| Crystal | Space group | Case | Theory | Remark | Highest zone-center phonon frequency [cm-1] | lab value |
|---|---|---|---|---|---|---|
| rhombohedral elemental bismuth | - | +0.8% equibiaxial strain in (11-20) | HSE12 | without LO-TO splitting | 121 | unstrained Bi (rhombohedral, R-3m): highest zone-centre phonon = 90 cm⁻¹ (single crystal, 300 K, Raman scattering) |
| LuHOSe | P21/m | - | MACE-MPA-0+D3(BJ) (machine-learned potential) | without LO-TO splitting | 3226 | - |
| h-MgO | P63/mmc | at 8 GPa | DFT (r2SCAN) | without LO-TO splitting | 600 | MgO (rocksalt, Fm-3m) at ambient pressure: highest zone-centre phonon = 396 cm⁻¹ (single crystal, 300 K, infrared spectroscopic ellipsometry) |
| WO3 | P-421m | +1.5% biaxial strain in the (001) plane, other dimensions held | DFT (PBEsol) | without LO-TO splitting | 1003 | - |
| Zr5Ru3 | P4/mmm | ε_[110] = -1.5%, uniaxial | DFT (r2SCAN) | without LO-TO splitting | 251 | - |
| CoNi5 | P4/mmm | ε_[110] = +1.6%, uniaxial | DFT (r2SCAN) | without LO-TO splitting | 295 | - |
| SrCaSb | I4/mmm | at 4 GPa | DFT (PBEsol) | without LO-TO splitting | 231 | - |
| Sr2AgAuO4 | C2/m | under biaxial strain of +1% in the (100) plane, other dimensions fixed | DFT (PBEsol) | without LO-TO splitting | 551 | - |
| Ca2OTe | P4/nmm | - | DFT (r2SCAN) | without LO-TO splitting | 421 | - |
| ScAlN2 | P3m1 | -2.4% biaxial strain in the (0001) plane | DFT (PBEsol) | without LO-TO splitting | 770 | - |
| HfMoPtS6 | P3m1 | - | r²SCAN+rVV10 | without LO-TO splitting | 355 | - |
| AuSn2 | R-3m | - | MACE-MPA-0 (machine-learned potential) | doubtful; without LO-TO splitting | 99 | - |
| CoPdSn2 | P-3m1 | - | DFT (PBEsol) | without LO-TO splitting | 236 | - |
| TiRuCoGa | F-43m | at 8 GPa | SevenNet-0 (machine-learned potential) | without LO-TO splitting | 202 | - |
| Sc2GaP | Cmcm | - | DFT (PBEsol) | without LO-TO splitting | 376 | - |
| CsAlSe3 | Cc | +0.8% equibiaxial strain in (001) | B3LYP | without LO-TO splitting | 391 | - |
| Be2STe | I-42d | +3.6% equibiaxial strain in (001) | GAM | without LO-TO splitting | 536 | - |
| BaNb2O6 | P4/mmm | - | MACE-MPA-0 (machine-learned potential) | without LO-TO splitting | 821 | - |
| chalcopyrite ZnSnAs2 | I-42d | -0.8% uniaxial strain along [001] | DFT (r2SCAN) | without LO-TO splitting | 236 | - |
| Ta2Mn | I4/mmm | - | PET-OMat-S (machine-learned potential) | without LO-TO splitting | 250 | - |
| ZrCoCuZn | F-43m | - | MACE-MPA-0 (machine-learned potential) | without LO-TO splitting | 199 | - |
| zinc-blende gallium(III) antimonide | F-43m | at 3 GPa | DFT (r2SCAN) | without LO-TO splitting | 239 | GaSb (F-43m): highest zone-centre phonon = 226 cm⁻¹ (by Raman scattering, on a bulk sample) |
| Ca3Y | Pm-3m | - | WC | without LO-TO splitting | 185 | - |
| TiIrGe | P-6m2 | - | SevenNet-0 (machine-learned potential) | without LO-TO splitting | 203 | - |
| Rb2LaAgI6 | P-3m1 | - | DFT (r2SCAN) | without LO-TO splitting | 149 | - |
| copper zinc tin selenide | I-42m | +1% equibiaxial strain in (110) | DFT (PBEsol) | without LO-TO splitting | 220 | unstrained Cu2ZnSnSe4 (I-4): highest zone-centre phonon = 236 cm⁻¹ (powder, Raman) |
| Ga3In2Bi5 | I-4m2 | - | DFT (r2SCAN) | without LO-TO splitting | 185 | - |
| NbCuNi6 | Cmmm | - | DFT (r2SCAN) | without LO-TO splitting | 275 | - |
| Hg2Zn2Se3Te | P-4m2 | - | DFT (PBEsol) | without LO-TO splitting | 201 | - |
| Cd6ZnSe7 | R3m | - | DFT (PBEsol) | without LO-TO splitting | 222 | - |
| Ir3Pd3Ge2Si | P-6 | - | DFT (PBEsol) | without LO-TO splitting | 388 | - |
| Na2SnGeCl6 | R3 | ε_[1-100] = -1.5%, uniaxial | DFT (PBEsol) | without LO-TO splitting | 267 | - |